Compound  Space group  System  Method  Remark  Result  experiment
PuIr2Si2  No. 129  +0.75% axial strain in the [110] direction  DFT (r2SCAN)  not the ground state  N(E) within ~0.2 eV of EF 0.731 states/eV per atom; spin polarisation of the electronic states near the Fermi level 33.81 %; maximum site-projected spin moment 4.833 μB; E(ε) − E(0) 0.600 meV per atom; longitudinal stress in uniaxial tension (+) or compression (−) 1.431 GPa  -
Mg3BN3 (magnesium boron nitride)  No. 123  (100) plane strained biaxially by +0.75%  DFT (LDA)  -  volume per atom 10 A^3/atom  unstrained Mg3BN3 (P63/mmc): volume = 12.46 Å³/atom (diffraction)